First-principles data

With HISS, we obtain for FeGa in P6/mmm (remark: doubtful) an atomic volume of 16.0 Å³ per atom. When FeGa (R-3m) is measured, the volume is 13.33 Å³/atom (diffraction).
With GAM, we obtain for Co2Al3Si in Pn-3m an atomic volume of 14.0 Å³ per atom.
With PBEsol, we obtain for Cs3TeO4F in P-43m ((111) in-plane biaxial strain of +3%) (remark: without LO-TO splitting) a highest-frequency Γ mode without LO–TO splitting of 761 cm^-1.
Calculations on SnPbInI7 in Cm with r2SCAN yield a ΔE_f of -0.78 eV per atom.
With PBEsol, we obtain for ordered InAs0.25P0.75 in Cm a ΔE_f of -0.20 eV per atom.
Calculations on Ti4SnGeAs2Te4 in I-42m with rVV10 yield a bulk modulus B of 79 GPa.
Calculations on Cu2Se in C2/m with rev-vdW-DF2 yield an electronic DOS in a window of about ±0.2 eV centered on the Fermi energy of 0.189 states/eV per atom.
With HSE06, we obtain for CsMgAuSe2 in Cmme a calculated bandgap energy of 3.09 eV.
With PBEsol, we obtain for CdMg4S2Te3 in Cm a ΔE_f of -0.92 eV per atom.
With PBEsol, we obtain for Li2CdPbBr6 in R3 a ΔE_f of -1.25 eV per atom.
With PBEsol, we obtain for Ti2NbAl3 in Cmmm a bulk modulus B of 132 GPa.
With GFN1-xTB (tight binding), we obtain for InAl4P4As in R3m (+1% uniaxial strain along [1-100]) an E_strain of 0.589 meV/atom and a tension-positive uniaxial stress of 0.851 GPa.